Simulation summary

Compound, Space group, experimental value, Functional, Result
Ba4SiBr4, C2/m, -, HSE06, calculated band gap 0.95 eV
perovskite MoCaO3, -, volume 11.84 Å³/atom (diffraction), r2SCAN+U+rVV10, volume 11.9 Å³ per atom
Ag2CaO4, "I41/a, No. 88", -, r2SCAN+U, share of the heat-carrying phonons' scattering that is by four-phonon collisions at 300 K by the Boltzmann equation in r2SCAN+U 4.0 %; rise in the lattice thermal conductivity in r2SCAN+U at 300 K with one isotope of each element 0.8 %
VCrB4, P6/mmm, -, r2SCAN, mean ε2 of the transitions between bands from 800 to 2500 nm 48.9; mean absorption of a small sphere in water from 700 to 1350 nm 4.1 μm² per μm³; mean absorption of a small sphere in water from 400 to 700 nm 15.7 μm² per μm³